When BaLa2ZnO5 in I4/mcm is calculated with HSE, the computed smallest direct band-gap energy Eg,dir is 4.94 eV.
We ran LDA on Sr2(VO)3(SeO3)5 in Pnma and found that its computed smallest direct band-gap energy Eg,dir is 0.81 eV.
We ran r2SCAN0 on Ag8SnSe6 in Pmn21 (remark: it relaxed far from the starting structure) and found that its computed smallest direct band-gap energy Eg,dir is 1.64 eV. In the lab, Ag8SnSe6 (Pmn21) shows a band gap of 0.82 eV.
When Ga2SnGeS6 in Fdd2 is calculated with rev-vdW-DF2, the computed smallest direct band-gap energy Eg,dir is 1.17 eV.
When Li2MoO3(TeO3) in P21/c is calculated with PBE0, the computed smallest direct band-gap energy Eg,dir is 5.14 eV.
We ran HSE06+D3 on β-PbO2 in P42/mnm and found that its computed smallest direct band-gap energy Eg,dir is 0.49 eV.
When Li3NiCoMnO6 in C2 is calculated with vdW-DF2, the computed smallest direct band-gap energy Eg,dir is 0.91 eV.
We ran r2SCANh on potassium sulfide (K2S) in Fm-3m and found that its computed smallest direct band-gap energy Eg,dir is 3.50 eV.
We ran B3LYP on hexagonal lithium iodate and found that its computed smallest direct band-gap energy Eg,dir is 5.78 eV.
When rock-salt AgBr in Fm-3m is calculated with optB88-vdW, the computed smallest direct band-gap energy Eg,dir is 2.40 eV. When AgBr (phase not stated) is measured, the smallest direct gap is 4.44 eV (4.2 K, exciton peak plus binding energy, optical absorption).
We ran GLLB-SC on zinc phosphorus trisulfide (Zn2P2S6) in C2/m (lattice parameters and atomic positions from r2SCAN+rVV10) and found that its computed smallest direct band-gap energy Eg,dir is 3.79 eV.
We ran r2SCAN0 on CdI2-type manganese(II) iodide (r2SCAN+U+rVV10 relaxed structure) and found that its computed smallest direct band-gap energy Eg,dir is 4.82 eV. In experiments on MnI2 (P-3m1), the band gap is 4.4 eV (film, 1 layer, scanning tunnelling microscopy and spectroscopy).
When CsBi3Se5 in Pnma is calculated with HSE06, corrected for spin-orbit coupling, the computed smallest direct band-gap energy Eg,dir is 1.03 eV.
We ran optB86b-vdW on phosphorus pentaselenide (P2Se5) in P21/c and found that its computed smallest direct band-gap energy Eg,dir is 0.93 eV.
We ran r2SCAN+rVV10 on alpha-phosphorus sesquisulfide in Pnma and found that its computed smallest direct band-gap energy Eg,dir is 2.69 eV.
When strontium metatantalate (SrTa2O6) in Pnma is calculated with rev-vdW-DF2, the computed smallest direct band-gap energy Eg,dir is 3.35 eV. Measurements on it find a band gap of 4.4 eV (orthorhombic).